DFT results

compound; space group; case; functional; remark; result; observed
KMgSb; P4/nmm; -; DFT-PBEsol; -; cell volume per atom 31 A^3/atom; volume 31.65 Å³/atom (diffraction)
MgCdCl4; -; sheet, +4% uniaxial strain in its plane, at right angles to a shortest lattice vector; DFT-HSE06; -; CBM depth below vacuum 3.1 eV; -
Li3WF6; Fm-3m; -; LAK; -; calculated electronic band gap 0.0 eV; -
K3CrO3; I-43m; -; PBE+U; -; ΔEf -1.7 eV atom⁻¹; -
GaInSeTe; R3m, rhombohedral; -; PBE+D4; without LO-TO splitting; highest Γ-point phonon frequency 259 cm⁻¹; -
kalsilite (AlKSiO4); P63, hexagonal; under biaxial strain of -2% in the (11-20) plane; HSE06@PBE; -; calculated electronic band gap 6.3 eV; -
NbGaRb8O8; C2/m, monoclinic; -; SevenNet-l3i5 (machine-learned potential); -; bulk modulus 17 GPa; -
ZrSiO4; P21/c; -; PET-OMAD-S (machine-learned potential); -; cell volume per atom 10 A^3/atom; ZrSiO4 (I41/amd): volume 10.90 Å³/atom (diffraction)
ZrNCl; -; sheet, -2.4% biaxial strain in its plane; WC; -; "energy relative to the unstrained structure 16.31 meV atom⁻¹; avg. in-plane σ2D (tension > 0) -4.629 N/m"; -
Al2ScBN4; Pm, monoclinic; -; DFT-HSE06; -; calculated smallest direct gap 4.446 eV; -
ordered Hf0.5Zr0.5O2; I41/a, tetragonal; -; DFT-PBEsol; -; ΔEf -3.6 eV atom⁻¹; -
tetragonal Ru2Si3; -; uniaxial strain ∥ [001]: -4.5%; PET-MAD-S 1.6+D3(BJ) (machine-learned potential); -; "energy relative to the unstrained structure 22.11 meV atom⁻¹; uniaxial normal stress (compression negative) -11.81 GPa"; -
Ti4O5; I4/m, tetragonal; pressure: 6 GPa; WC; -; density of states N(E) averaged over approximately EF ± 0.2 eV 0.425 states/eV per atom; -
L10 ZnPd; -; uniaxial strain ∥ [100]: -2%; MACE-MPA-0 (machine-learned potential); -; "energy relative to the unstrained structure 1.931 meV atom⁻¹; uniaxial normal stress (compression negative) -2.338 GPa"; -
cubic GaP; -; -; DFT-HSE06; -; calculated smallest direct gap 2.555 eV; smallest direct gap 2.78 eV (zincblende, 300 K)
NiPd; Pm-3m; -; PET-OMat-S (machine-learned potential); -; ΔE relative to P4/mmm 40.88 meV atom⁻¹; -